formula  symmetry  case  measured  theory  remark  result
wurtzite HgTe  P63mc, hexagonal  -  HgTe (zinc blende, F-43m): highest zone-centre phonon 116 cm⁻¹ (film, 1.5 K, resonant Raman scattering)  Stillinger-Weber (force field)  without LO-TO splitting  ω_max(Γ) 171 cm⁻¹
ZrAgIn  P-62m  -  -  DFT (r2SCAN)  -  bulk modulus B 108 GPa
Lu2Pt3PdGa2  P3m1, trigonal  -  -  DFT (LDA)  -  DOS near E_F (about ±0.2 eV) 0.506 states/eV per atom
Pb3S2Te  C2/m  C2/m order  -  DFT (r2SCAN)  doubtful  direction-averaged hole mass m_h (harmonic mean) 0.146 m_e
In2Ga3Al3As8  P3m1, trigonal  P3m1 configuration, 0% heteroatomic pairs  -  GFN1-xTB (tight binding)  -  ΔE relative to the P3m1 ordered structure (20% unlike pairs) 9.571 meV/atom
PdS2Br6  P-1, triclinic  4 GPa  -  optB88-vdW  -  calculated direct band gap 0.636 eV
Ni8In  I4/mmm, tetragonal  FM state  -  MS-B86bl  doubtful: it includes the strain energy of another functional's geometry  enthalpy of formation 0.01 eV per atom
Al7P2AsSb4  R3m, rhombohedral  -  -  DFT (PBEsol)  -  calculated direct band gap 0.293 eV
H3PSe4  Cm, monoclinic  -  -  rev-vdW-DF2  -  direction-averaged hole mass m_h (harmonic mean) 1.113 m_e
cubic CdS  F-43m, cubic  -  band gap 2.4 eV (zincblende, 300 K, direct)  hybrid DFT (HSE06)  -  calculated E_gap 2.11 eV
FeCo2Ni  I-4m2, tetragonal  ε_biax = +1.6% in the (001) plane  -  MEAM (force field)  -  mean atomic volume 11.4 Å³ per atom
MgC2  P42/mnm, tetragonal  ε_biax = +1.5% in the (110) plane  -  hybrid DFT (HSE06)  -  calculated direct band gap 4.105 eV; energy relative to the unstrained structure 3.267 meV/atom; ⟨σ_∥⟩ (tension positive) 2.761 GPa